In experiments on Li2SnS3 (C2/c), the volume is 18.06 Å³/atom (296 K, diffraction). monoclinic lithium tin sulfide Li2SnS3 (No. 9) was studied in r2SCAN, where its volume per atom equals 22.2 Å^3/atom.

SrCu2SiSe4 (I222) was studied in HSE06, where its calculated energy gap equals 1.45 eV.